Computed values

[PBE+D3(BJ)] ordered W0.25Mo0.75S2 (Pmm2), Mo-site Re (Re(Mo)) (site 3 of 3), 1/6 substitution: cell length a = 3.146 Å, unit-cell edge length b = 12.03 Å, unit-cell parameter c = 5.450 Å, ⟨dNN⟩ (dopant site, 6-fold coordination) = 2.389 Å, lattice volume change on a per-atom basis = -0.655 %
[HSE06@PBE] C (Fd-3m): calculated bandgap = 5.28 eV [experiment: band gap 5.5 eV (diamond, 298 K)]
[GGA-PBE] NbSe2 (niobium selenide) (P63/mmc), two-dimensional crystal, N = 4 layers: work function φ = 5.58 eV [experiment: NbSe2 (P63/mmc): work function 5.9 eV]
[MACE-MPA-0 (machine-learned potential)] Ni-Al compound NiAl2 (Immm): V/N = 13.3 Å^3/atom
[DFT-LDA] Pd-Pt compound PdPt, film with its surfaces parallel to the (101) planes, ~11 Å thick ({111} of the parent cubic lattice): density of states N(E) averaged over approximately EF ± 0.2 eV = 1.998 states/eV per atom
[PBE+D3] Cs2Pb2I3ClBr2 (Fmmm): hole effective mass (harmonic mean over directions) = 0.131 mₑ, frequency of the highest optical mode at Γ in the computed cell = 179.2 cm-1
[GGA-PBE] ordered Hf0.5Zr0.5O2 (P21), (001) surface plane, 15.6 Å thick layer: electron affinity χ = 1.01 eV
[GGA-PBEsol] NbMoB4 (niobium molybdenum boride) (P6/mmm), neutral Mo-on-Nb antisite defect (Mo(Nb)), supercell size: 24 atoms, reference: pure elements: defect formation energy = 1.34 eV
[PET-OMat-S (machine-learned potential)] NbS2, neutral S vacancy in a sheet, 36-atom cell, S-rich: defect formation energy = 2.03 eV
[MACE-MPA-0 (machine-learned potential)] Ba2HfPbO6 (barium hafnium lead oxide) (P4/mmm): ΔHf = -2.68 eV/atom
[r²SCAN+rVV10] ordered Mg0.5Cd0.5S0.5Se0.5 (Pmm2): hole effective mass (harmonic mean over directions) = 0.454 mₑ
[GGA-PBEsol] Ti-Au-Cu compound TiAuCu2 (P4/mmm): frequency of the lowest Γ-point optical mode (negative values denote imaginary frequencies) = 126.7 cm-1
[GGA-PBEsol] β-TaNO (P21/c): calculated largest energy gap near the Fermi level = 1.837 eV, calculated energy of the lowest unoccupied state relative to the highest occupied state = 1.837 eV [experiment: band gap 2.5 eV]
[r²SCAN] HfTa2Nb2C5 (Cm), (010) surface, 8.9 Å film: work function φ = 3.46 eV
[MACE-MPA-0+D3(BJ) (machine-learned potential)] ordered In0.75Ga0.25Se (Cm): bulk modulus B0 = 28 GPa
[PET-OMat-S (machine-learned potential)] ordered WGe0.5Si1.5 (Amm2): V/N = 14.1 Å^3/atom